Relaxed structures from a DFT study of Br on Se's site in GeAsSe (Pnna)

They can include metastable forms and reference structures, such as a clean host or a free molecule. Learned potentials proposed many of the starting structures, and made any amorphous part.

A periodic cell (As16BrGe16Se15, charge -3), relaxed in r2SCAN+rVV10 with forces of up to 0.12 eV/Å left:
48
Lattice="10.1717 0 0 0 10.1885 0 0 0 11.9088" pbc="T T T"
As 8.18 5.669 1.02
Se 7.225 1.566 1.24
As 9.929 3.932 1.239
Se 5.318 8.72 1.169
Se 2.169 1.473 1.383
As 2.99 5.904 1.406
As 4.61 4.096 1.452
Se 0.497 8.414 1.5
Ge 6.48 5.023 2.732
Ge 6.39 10.136 2.737
Ge 8.793 2.441 2.805
Ge 4.04 7.617 2.847
Ge 1.069 5.269 2.891
Ge 1.286 10.095 2.934
Ge 3.512 2.563 3.04
Ge 9.312 7.158 3.158
Se 5.675 6.647 4.298
As 7.997 9.198 4.254
As 9.67 0.803 4.4
As 4.783 0.893 4.381
Se 7.474 3.645 4.4
Se 2.032 3.714 4.491
As 3.077 9.286 4.457
Br 0.484 7.275 5.316
Se 4.583 3.493 7.266
As 7.202 0.797 7.438
Se 7.831 6.557 7.401
Se 2.964 6.68 7.379
Se 9.764 3.612 7.474
As 5.462 9.266 7.507
As 2.159 1.048 7.621
As 0.427 9.484 7.56
Ge 6.275 2.661 8.847
Ge 3.833 5.071 8.874
Ge 1.518 7.762 8.946
Ge 8.841 5.165 9.024
Ge 6.506 7.66 9.034
Ge 3.867 0.079 9.127
Ge 8.846 0.063 9.132
Ge 1.01 2.622 9.12
As 0.425 6.133 10.443
As 2.102 4.331 10.498
As 5.41 6.036 10.512
Se 4.844 1.645 10.553
Se 8.039 8.584 10.615
Se 2.88 8.736 10.635
Se 9.687 1.657 10.698
As 7.198 4.385 10.741

A periodic cell (As16BrGe16Se15, charge -2, atomic moments summing to 0.6 μB), relaxed in r2SCAN+rVV10 with forces of up to 0.14 eV/Å left:
48
Lattice="10.1717 0 0 0 10.1885 0 0 0 11.9088" pbc="T T T"
As 8.168 5.708 1.165
Se 5.34 8.677 1.216
Se 7.223 1.532 1.274
As 9.866 3.935 1.285
Se 2.184 1.514 1.399
As 3.003 5.906 1.419
Se 0.567 8.45 1.416
As 4.646 4.109 1.494
Ge 6.473 5.033 2.844
Ge 6.387 10.11 2.78
Ge 8.759 2.426 2.853
Ge 1.091 5.225 2.882
Ge 4.04 7.601 2.892
Ge 1.313 10.104 2.914
Ge 9.449 7.147 3.036
Ge 3.531 2.577 3.062
As 8.051 9.087 4.244
As 9.683 0.749 4.388
As 4.763 0.889 4.41
Se 5.632 6.643 4.396
Se 7.44 3.598 4.476
Se 2.065 3.736 4.538
As 3.06 9.283 4.47
Br 0.511 7.191 5.32
Se 4.655 3.556 7.309
Se 7.839 6.647 7.344
Se 2.972 6.699 7.346
Se 9.777 3.601 7.376
As 7.199 0.874 7.486
As 5.459 9.312 7.516
As 0.418 9.487 7.53
As 2.148 1.053 7.584
Ge 6.169 2.615 8.932
Ge 3.814 5.124 8.884
Ge 8.842 5.168 8.884
Ge 1.507 7.754 8.909
Ge 6.517 7.68 9.024
Ge 3.824 0.082 9.116
Ge 8.87 0.065 9.131
Ge 1 2.647 9.065
As 0.369 6.135 10.38
As 7.197 4.303 10.536
As 2.066 4.354 10.475
As 5.451 6.018 10.494
Se 4.747 1.641 10.606
Se 8.018 8.627 10.623
Se 2.87 8.713 10.606
Se 9.696 1.676 10.664

A periodic cell (As16BrGe16Se15, charge -2, atomic moments summing to 0.6 μB), relaxed in r2SCAN+rVV10:
48
Lattice="10.1717 0 0 0 10.1885 0 0 0 11.9088" pbc="T T T"
Se 2.169 1.55 1.389
Se 7.094 1.572 1.433
As 8.047 5.81 1.387
Se 0.752 8.33 1.375
Se 5.27 8.71 1.407
As 4.655 4.187 1.516
As 9.797 4.136 1.597
As 2.919 5.941 1.583
Ge 8.475 8.32 1.696
Ge 1.279 10.093 2.845
Ge 3.626 2.513 3.034
Ge 8.646 2.475 3.002
Ge 6.384 5.08 3.032
Ge 6.246 10.182 3.03
Ge 3.968 7.614 3.055
Ge 1.255 5.052 3.177
As 8.091 9.03 4.186
As 9.697 0.718 4.377
As 2.878 9.249 4.537
As 4.581 0.841 4.643
Se 7.274 3.545 4.634
Se 5.467 6.617 4.604
Se 2.171 3.5 4.685
Br 0.304 6.592 4.707
Se 4.687 3.548 7.292
Se 9.82 3.545 7.342
Se 2.926 6.613 7.331
Se 7.949 6.66 7.329
As 5.545 9.387 7.258
As 7.273 0.948 7.394
As 2.098 0.916 7.494
As 0.407 9.286 7.484
Ge 8.859 5.11 8.842
Ge 6.169 2.563 8.881
Ge 3.835 5.074 8.895
Ge 1.519 7.652 8.945
Ge 6.415 7.651 8.928
Ge 3.884 10.184 8.93
Ge 8.868 0.005 9.035
Ge 1.034 2.55 9.003
As 7.237 4.138 10.439
As 0.388 6.01 10.394
Se 4.741 1.55 10.5
As 2.093 4.236 10.459
As 5.512 5.863 10.518
Se 3.018 8.633 10.504
Se 9.777 1.543 10.614
Se 7.894 8.69 10.55

A periodic cell (As32BrGe32Se31, charge -3), relaxed in r2SCAN+rVV10:
96
Lattice="10.1717 10.1885 0 10.1717 -10.1885 0 10.1717 0 -11.9088" pbc="T T T"
As 18.297 -4.446 -10.899
As 20.047 -6.186 -10.739
Se 15.576 -1.501 -10.703
Se 12.432 1.475 -10.653
Se 27.563 1.46 -10.722
Se 17.464 1.615 -10.561
Se 20.702 8.528 -10.6
Se 25.748 -1.652 -10.542
Se 22.479 1.491 -10.532
As 24.905 4.15 -10.504
As 23.294 -4.25 -10.402
Se 20.727 -1.738 -10.357
As 23.239 5.963 -10.414
As 14.851 4.21 -10.317
As 19.933 4.206 -10.31
As 18.174 5.941 -10.325
Ge 18.929 -7.705 -9.22
Ge 16.625 -5.132 -9.194
Ge 11.495 -0.061 -9.14
Ge 16.579 -0.035 -9.106
Ge 26.699 -0.033 -9.125
Ge 21.336 -4.933 -8.968
Ge 14.257 -2.559 -9.039
Ge 21.579 -0.061 -8.963
Ge 23.91 2.538 -8.957
Ge 24.301 -2.58 -8.871
Ge 18.857 2.53 -8.863
Ge 13.686 2.556 -8.909
Ge 19.271 7.627 -8.919
Ge 19.372 -2.945 -8.66
Ge 16.495 5.084 -8.711
Ge 21.616 5.112 -8.748
Se 17.59 -6.589 -7.589
Se 15.8 -3.582 -7.558
As 9.795 0.919 -7.628
As 13.164 -0.933 -7.534
As 18.189 -0.893 -7.514
As 8.056 -0.844 -7.521
As 14.866 0.847 -7.531
As 25.106 0.952 -7.535
Se 12.111 3.567 -7.47
As 23.372 -0.793 -7.396
As 19.881 0.849 -7.418
Se 22.561 3.546 -7.258
Se 10.509 -3.507 -7.244
Se 17.435 3.518 -7.221
Se 15.614 6.687 -7.22
Br 20.991 -2.794 -6.702
Se 13.073 -3.543 -4.656
Se 18.118 -3.495 -4.663
Se 9.77 3.539 -4.693
Se 14.739 3.495 -4.736
Se 14.917 -6.681 -4.637
As 15.64 -0.897 -4.467
As 17.362 0.833 -4.458
As 12.286 0.878 -4.493
Se 13.174 6.799 -4.523
Se 7.914 -3.548 -4.449
As 10.543 -0.885 -4.427
As 7.197 0.868 -4.39
Se 19.889 3.596 -4.436
As 5.433 -0.864 -4.309
As 20.7 -0.75 -4.292
As 22.433 0.975 -4.29
Ge 8.889 5.129 -3.181
Ge 13.978 -5.108 -3.136
Ge 11.216 2.567 -3.062
Ge 16.386 2.689 -3.098
Ge 14.014 5.085 -3.145
Ge 11.689 -2.518 -2.999
Ge 16.709 -2.54 -2.997
Ge 6.156 2.569 -2.959
Ge 8.842 -5.042 -2.856
Ge 14.001 0.056 -2.885
Ge 11.658 7.724 -2.928
Ge 11.152 -7.586 -2.817
Ge 6.521 -2.499 -2.831
Ge 8.897 0.008 -2.809
Ge 3.774 0.08 -2.72
Ge 18.971 0.078 -2.739
As 12.292 4.219 -1.595
As 10.563 5.98 -1.574
As 12.325 -5.898 -1.468
As 15.643 -4.209 -1.547
As 10.64 -4.098 -1.452
As 7.241 4.258 -1.547
Se 13.077 -1.508 -1.364
Se 9.829 1.624 -1.361
Se 14.892 1.67 -1.447
As 15.545 6.027 -1.441
Se 18.108 -1.605 -1.31
Se 4.745 1.668 -1.261
Se 9.671 -8.52 -1.204
As 7.165 -5.822 -1.167
Se 2.832 -1.477 -1.221
Se 8.002 -1.513 -1.241

A periodic cell (As32BrGe32Se31, charge -2, atomic moments summing to 0.6 μB), relaxed in r2SCAN+rVV10:
96
Lattice="10.1717 10.1885 0 10.1717 -10.1885 0 10.1717 0 -11.9088" pbc="T T T"
As 19.911 -6.123 -10.678
As 18.222 -4.349 -10.66
Se 27.591 1.463 -10.7
Se 25.755 -1.675 -10.558
Se 15.593 -1.57 -10.632
Se 12.412 1.484 -10.632
Se 17.467 1.545 -10.552
Se 20.715 8.515 -10.592
Se 22.495 1.493 -10.541
As 23.293 -4.243 -10.395
Se 20.808 -1.735 -10.449
As 24.971 4.168 -10.447
As 23.262 5.943 -10.384
As 14.84 4.194 -10.324
As 19.945 4.157 -10.312
As 18.2 5.904 -10.327
Ge 18.891 -7.696 -9.139
Ge 11.478 -0.063 -9.127
Ge 16.577 -0.075 -9.068
Ge 26.716 -0.059 -9.142
Ge 16.591 -5.125 -9
Ge 21.348 -4.963 -8.978
Ge 14.232 -2.579 -8.97
Ge 21.629 -0.088 -8.985
Ge 23.937 2.525 -8.961
Ge 24.323 -2.589 -8.867
Ge 18.868 2.472 -8.868
Ge 13.673 2.563 -8.901
Ge 19.288 7.596 -8.916
Ge 19.522 -2.995 -8.791
Ge 16.508 5.053 -8.727
Ge 21.623 5.07 -8.749
As 9.781 0.89 -7.603
As 25.137 0.934 -7.553
Se 17.554 -6.648 -7.463
As 18.234 -1.035 -7.539
As 8.053 -0.879 -7.523
As 13.141 -0.922 -7.506
As 14.85 0.853 -7.514
Se 15.709 -3.585 -7.404
As 23.405 -0.807 -7.395
As 19.895 0.757 -7.439
Se 12.121 3.601 -7.43
Se 22.567 3.499 -7.265
Se 10.528 -3.541 -7.247
Se 17.441 3.476 -7.235
Se 15.622 6.649 -7.23
Br 21.146 -2.836 -6.685
Se 13.084 -3.533 -4.658
Se 9.791 3.523 -4.664
Se 14.84 3.546 -4.664
Se 14.912 -6.696 -4.642
Se 7.964 -3.522 -4.582
Se 18.182 -3.473 -4.628
Se 19.999 3.511 -4.605
As 15.654 -0.889 -4.454
As 12.275 0.865 -4.474
Se 13.177 6.735 -4.514
As 10.537 -0.892 -4.429
As 7.2 0.848 -4.39
As 17.399 0.849 -4.431
As 5.46 -0.909 -4.328
As 20.708 -0.819 -4.303
As 22.476 0.886 -4.327
Ge 8.9 5.108 -3.153
Ge 8.895 -5.111 -3.101
Ge 13.985 -5.111 -3.15
Ge 14.024 5.096 -3.065
Ge 11.665 -2.549 -3.007
Ge 16.732 -2.542 -2.984
Ge 6.148 2.55 -2.964
Ge 11.219 2.552 -3.022
Ge 16.291 2.554 -3.046
Ge 11.212 -7.624 -2.906
Ge 6.58 -2.564 -2.89
Ge 13.968 0.007 -2.878
Ge 11.673 7.672 -2.918
Ge 8.896 -0.003 -2.802
Ge 3.808 0.019 -2.73
Ge 19.028 0.038 -2.727
As 15.644 -4.216 -1.551
As 12.322 -5.932 -1.509
As 5.525 -4.267 -1.456
As 10.576 -4.186 -1.537
As 17.408 4.15 -1.51
As 7.231 4.24 -1.543
As 12.299 4.191 -1.536
As 10.571 5.954 -1.542
Se 13.062 -1.555 -1.36
Se 14.844 1.609 -1.386
Se 9.73 -8.515 -1.264
Se 8.029 -1.576 -1.274
Se 18.082 -1.569 -1.276
Se 4.742 1.628 -1.272
Se 9.827 1.597 -1.334
Se 2.872 -1.538 -1.226

A periodic cell (As16BrGe16Se15, charge -3), relaxed in r2SCAN+rVV10:
48
Lattice="10.1717 0 0 0 10.1885 0 0 0 11.9088" pbc="T T T"
As 9.851 4.254 1.073
As 3.265 5.754 1.209
Se 5.503 8.708 1.206
Se 7.361 1.605 1.306
Se 2.054 1.474 1.409
As 8.029 5.913 1.409
As 4.822 3.924 1.48
Se 0.333 8.533 1.488
Ge 1.272 5.436 2.689
Ge 4.121 7.525 2.727
Ge 6.357 0.091 2.768
Ge 9.004 2.554 2.902
Ge 3.465 2.541 3.015
Ge 6.455 4.916 3.018
Ge 8.919 7.604 2.982
Ge 1.206 10.116 3.017
As 3.011 9.091 4.339
As 4.606 0.809 4.384
Se 2.039 3.781 4.398
Se 5.506 6.575 4.432
As 7.873 9.278 4.423
As 9.679 0.756 4.629
Se 7.376 3.438 4.572
Br 10.024 6.812 4.982
As 0.536 9.497 7.207
Se 2.867 6.695 7.277
As 2.235 1.056 7.444
Se 4.758 3.576 7.401
Se 9.78 3.612 7.447
As 7.209 0.976 7.518
Se 7.969 6.535 7.484
As 5.522 9.328 7.509
Ge 3.769 5.199 8.827
Ge 9.026 0.023 8.906
Ge 1.234 7.644 8.908
Ge 1.112 2.591 8.984
Ge 6.592 7.694 9.001
Ge 6.125 2.572 9.073
Ge 8.9 5.072 9.127
Ge 3.774 10.177 9.069
As 5.398 6.12 10.448
As 2.232 4.184 10.47
Se 2.865 8.589 10.524
Se 8.158 8.655 10.505
Se 4.711 1.501 10.647
Se 9.867 1.523 10.556
As 7.05 4.292 10.6
As 0.443 5.822 10.742

A periodic cell (As16BrGe16Se15, charge -3), relaxed in r2SCAN+rVV10 with forces of up to 0.10 eV/Å left:
48
Lattice="10.1717 0 0 0 10.1885 0 0 0 11.9088" pbc="T T T"
Se 5.301 8.747 1.334
Se 2.173 1.599 1.372
Se 7.152 1.664 1.356
As 7.972 5.862 1.398
Se 0.721 8.399 1.351
As 2.868 6.014 1.502
As 4.613 4.224 1.599
As 9.771 4.244 1.665
Ge 8.45 8.359 1.687
Ge 1.239 10.157 2.829
Ge 6.261 0.083 2.901
Ge 8.647 2.547 2.998
Ge 3.936 7.693 2.967
Ge 3.507 2.606 3.063
Ge 6.348 5.153 3.084
Ge 1.261 5.139 3.269
As 8.047 9.114 4.131
As 9.665 0.767 4.383
As 4.625 0.963 4.505
As 2.909 9.364 4.479
Se 7.22 3.566 4.634
Se 5.374 6.705 4.596
Se 2.036 3.401 4.761
Br 0.275 6.715 4.791
Se 9.871 3.479 7.196
Se 7.883 6.639 7.185
As 2.266 0.995 7.326
Se 4.693 3.457 7.312
Se 2.988 6.612 7.315
As 7.239 0.805 7.4
As 0.629 9.309 7.481
As 5.425 9.316 7.496
Ge 8.912 5.086 8.632
Ge 1.134 2.549 8.86
Ge 6.203 2.466 8.896
Ge 3.885 5.067 8.861
Ge 6.542 7.622 8.894
Ge 8.996 10.16 8.932
Ge 1.68 7.643 9.043
Ge 3.707 10.108 9.251
As 7.361 4.136 10.252
As 0.338 5.99 10.258
As 2.088 4.27 10.377
As 5.621 5.872 10.418
Se 9.87 1.538 10.492
Se 8.081 8.594 10.452
Se 4.898 1.544 10.624
Se 3.233 7.971 10.815

A periodic cell (As16BrGe16Se15, charge -3), relaxed in r2SCAN+rVV10 with forces of up to 0.17 eV/Å left:
48
Lattice="10.1717 0 0 0 10.1885 0 0 0 11.9088" pbc="T T T"
Se 7.227 1.653 1.28
As 9.622 4.351 1.299
As 2.957 6.144 1.261
Se 5.573 8.703 1.299
As 7.936 6.089 1.406
Se 2.039 1.68 1.501
As 4.569 4.248 1.543
Se 0.389 8.708 1.459
Ge 6.407 0.104 2.827
Ge 4.021 7.727 2.81
Ge 8.838 2.574 2.875
Ge 1.384 4.809 2.867
Ge 8.958 7.751 2.885
Ge 6.317 5.141 3.024
Ge 1.186 0.108 3.074
Ge 3.474 2.667 3.165
As 4.739 0.96 4.425
As 3.039 9.344 4.389
Se 7.277 3.591 4.493
Br 0.295 6.565 4.502
Se 5.317 6.681 4.525
As 7.962 9.298 4.487
As 9.695 0.842 4.765
Se 2.023 3.178 4.981
As 0.568 9.532 7.069
Se 9.851 3.556 7.282
Se 7.982 6.584 7.292
As 2.378 1.008 7.358
Se 4.745 3.604 7.36
As 7.149 0.894 7.465
Se 2.847 6.793 7.479
As 5.447 9.293 7.578
Ge 9.052 0.012 8.775
Ge 1.195 2.569 8.837
Ge 8.984 5.092 8.856
Ge 3.834 5.189 8.875
Ge 6.639 7.647 8.944
Ge 6.127 2.534 8.984
Ge 1.443 7.86 9.239
Ge 3.712 10.06 9.271
Se 9.947 1.487 10.416
As 2.179 4.192 10.408
As 7.277 4.194 10.387
As 5.589 5.989 10.445
Se 8.242 8.624 10.404
As 0.444 5.899 10.507
Se 4.756 1.562 10.644
Se 3.266 8.241 10.94

A periodic cell (As16BrGe16Se15, charge -2, net moment 1 μB), relaxed in HSE06:
48
Lattice="10.1717 0 0 0 10.1885 0 0 0 11.9088" pbc="T T T"
As 8.17 5.704 1.206
Se 5.347 8.665 1.228
Se 7.216 1.525 1.283
As 9.855 3.935 1.289
Se 2.168 1.5 1.404
As 3.005 5.897 1.427
Se 0.589 8.41 1.448
As 4.64 4.108 1.505
Ge 8.755 2.419 2.841
Ge 6.394 10.099 2.778
Ge 6.471 5.015 2.856
Ge 1.083 5.226 2.881
Ge 4.045 7.594 2.888
Ge 1.325 10.079 2.909
Ge 3.511 2.575 3.046
Ge 9.438 7.144 3.054
As 8.057 9.092 4.24
As 9.688 0.735 4.354
As 4.754 0.882 4.37
Se 5.634 6.633 4.38
As 3.079 9.274 4.45
Se 7.44 3.574 4.455
Se 2.05 3.732 4.508
Br 0.543 7.236 5.305
Se 4.65 3.568 7.328
Se 9.756 3.593 7.383
Se 2.98 6.725 7.363
Se 7.862 6.67 7.357
As 7.2 0.894 7.517
As 0.415 9.485 7.549
As 2.134 1.049 7.599
As 5.466 9.341 7.553
Ge 6.146 2.62 8.936
Ge 3.821 5.146 8.88
Ge 8.85 5.178 8.876
Ge 1.508 7.755 8.92
Ge 6.529 7.684 9.024
Ge 3.808 0.089 9.129
Ge 8.873 0.076 9.142
Ge 0.987 2.653 9.055
As 2.068 4.36 10.447
As 0.377 6.128 10.377
As 7.196 4.291 10.498
As 5.469 6.021 10.487
Se 4.723 1.663 10.601
Se 8.028 8.626 10.608
Se 2.882 8.697 10.605
Se 9.685 1.698 10.652

A periodic cell (As16BrGe16Se15, charge -3), relaxed in HSE06 with forces of up to 0.11 eV/Å left:
48
Lattice="10.1717 0 0 0 10.1885 0 0 0 11.9088" pbc="T T T"
As 8.197 5.658 1.033
Se 7.216 1.56 1.243
As 9.931 3.92 1.222
Se 5.331 8.706 1.179
Se 2.153 1.45 1.381
As 3.004 5.893 1.405
As 4.609 4.084 1.457
Se 0.506 8.371 1.549
Ge 6.487 5.005 2.723
Ge 6.396 10.129 2.733
Ge 8.793 2.438 2.777
Ge 4.055 7.604 2.843
Ge 1.066 5.265 2.879
Ge 1.293 10.075 2.936
Ge 3.491 2.549 3.018
Ge 9.296 7.154 3.197
As 4.769 0.881 4.342
Se 5.699 6.633 4.271
As 8.001 9.219 4.263
As 9.675 0.808 4.367
Se 7.491 3.638 4.367
As 3.092 9.269 4.434
Se 2.017 3.7 4.457
Br 0.505 7.308 5.3
Se 4.559 3.483 7.275
Se 7.846 6.553 7.436
Se 2.98 6.697 7.399
As 7.198 0.816 7.458
Se 9.719 3.611 7.5
As 5.467 9.29 7.541
As 2.138 1.053 7.627
As 0.425 9.484 7.593
Ge 6.268 2.686 8.843
Ge 3.839 5.068 8.867
Ge 6.514 7.664 9.04
Ge 1.537 7.763 8.959
Ge 3.852 0.099 9.126
Ge 8.836 0.074 9.135
Ge 0.989 2.63 9.109
Ge 8.844 5.169 9.056
As 0.448 6.135 10.445
Se 4.823 1.678 10.533
As 2.104 4.331 10.477
As 5.406 6.052 10.51
Se 8.042 8.592 10.606
Se 2.898 8.739 10.63
Se 9.667 1.669 10.682
As 7.194 4.408 10.771

A periodic cell (As16BrGe16Se15, charge -2, net moment 1 μB), relaxed in DD-RSH-CAM:
48
Lattice="10.1717 0 0 0 10.1885 0 0 0 11.9088" pbc="T T T"
As 8.172 5.71 1.201
Se 5.348 8.666 1.226
Se 7.215 1.526 1.283
As 9.854 3.934 1.285
Se 2.164 1.501 1.405
As 3.005 5.899 1.421
Se 0.589 8.408 1.45
As 4.64 4.107 1.503
Ge 8.754 2.416 2.843
Ge 6.394 10.099 2.778
Ge 6.472 5.016 2.857
Ge 1.085 5.223 2.877
Ge 4.047 7.595 2.889
Ge 1.323 10.079 2.913
Ge 3.507 2.575 3.048
Ge 9.442 7.138 3.056
As 8.058 9.086 4.244
As 9.688 0.734 4.368
As 4.756 0.886 4.38
Se 5.635 6.634 4.384
Se 7.443 3.576 4.458
Se 2.047 3.735 4.513
As 3.079 9.275 4.458
Br 0.546 7.229 5.303
Se 4.647 3.566 7.324
Se 9.754 3.594 7.381
Se 2.981 6.725 7.362
Se 7.862 6.666 7.353
As 7.2 0.894 7.508
As 5.465 9.339 7.543
As 0.415 9.486 7.539
As 2.136 1.052 7.592
Ge 6.145 2.622 8.933
Ge 3.82 5.145 8.88
Ge 8.85 5.178 8.876
Ge 1.51 7.758 8.919
Ge 6.531 7.684 9.021
Ge 3.81 0.09 9.128
Ge 8.872 0.076 9.139
Ge 0.984 2.653 9.054
As 0.377 6.13 10.382
As 7.195 4.292 10.504
As 2.068 4.359 10.453
As 5.467 6.022 10.49
Se 4.724 1.665 10.601
Se 8.029 8.626 10.609
Se 2.885 8.698 10.607
Se 9.683 1.696 10.653

A periodic cell (As16BrGe16Se15, charge -3), relaxed in DD-RSH-CAM with forces of up to 0.11 eV/Å left:
48
Lattice="10.1717 0 0 0 10.1885 0 0 0 11.9088" pbc="T T T"
As 8.199 5.655 1.04
Se 7.216 1.565 1.25
As 9.935 3.918 1.232
Se 5.322 8.709 1.181
Se 2.157 1.466 1.39
As 4.613 4.085 1.449
As 3.005 5.891 1.403
Se 0.51 8.382 1.546
Ge 6.483 5.011 2.728
Ge 6.396 10.127 2.735
Ge 8.79 2.438 2.793
Ge 4.05 7.603 2.845
Ge 1.071 5.266 2.877
Ge 1.297 10.085 2.939
Ge 3.488 2.569 3.031
Ge 9.308 7.139 3.182
As 4.764 0.884 4.346
Se 5.696 6.644 4.277
As 8.007 9.202 4.256
As 9.674 0.8 4.383
Se 7.483 3.642 4.377
As 3.088 9.266 4.448
Se 2.008 3.712 4.473
Br 0.505 7.289 5.299
Se 4.556 3.482 7.285
Se 7.849 6.557 7.423
Se 2.975 6.696 7.395
As 7.198 0.81 7.457
Se 9.724 3.604 7.495
As 5.463 9.284 7.526
As 2.14 1.057 7.628
As 0.428 9.486 7.565
Ge 6.267 2.684 8.845
Ge 3.829 5.073 8.873
Ge 1.53 7.769 8.948
Ge 8.838 5.166 9.043
Ge 6.515 7.66 9.03
Ge 3.859 0.099 9.125
Ge 8.85 0.074 9.13
Ge 0.992 2.636 9.116
As 0.437 6.138 10.442
Se 4.832 1.674 10.537
As 2.099 4.337 10.493
As 5.411 6.043 10.507
Se 8.05 8.585 10.591
Se 2.902 8.732 10.62
Se 9.668 1.676 10.683
As 7.192 4.392 10.759
